Calculated properties

bertrandite (Be4Si2O7(OH)2)
functional: DFT-r2SCAN
remark: without LO-TO splitting
highest zone-center phonon frequency: 3730 cm-1

MgCrSe2 (space group P4/mmm)
functional: DFT-r2SCAN
remark: without LO-TO splitting
highest zone-center phonon frequency: 232 cm-1

Nd2RhSi3 (space group P6/mmm)
functional: DFT-r2SCAN
remark: without LO-TO splitting
highest zone-center phonon frequency: 425 cm-1

wurtzite-stannite Cu2HgGeS4 (space group Pmn21)
functional: DFT-r2SCAN
remark: without LO-TO splitting
highest zone-center phonon frequency: 386 cm-1

ZrS2 (space group R-3m)
functional: r2SCAN+rVV10
remark: without LO-TO splitting
highest zone-center phonon frequency: 325 cm-1
lab value: ZrS2 (1T trigonal, P-3m1): highest zone-centre phonon = 334 cm⁻¹ (300 K, micro-Raman spectroscopy)

CaGeF6 (space group R-3)
functional: DFT-r2SCAN
remark: without LO-TO splitting
highest zone-center phonon frequency: 649 cm-1

Sr6TeSe5 (space group C2/m)
functional: r2SCAN+rVV10
remark: without LO-TO splitting
highest zone-center phonon frequency: 168 cm-1

selenium(IV) oxide (space group P41212)
functional: DFT-r2SCAN
remark: has imaginary modes; without LO-TO splitting
highest zone-center phonon frequency: 862 cm-1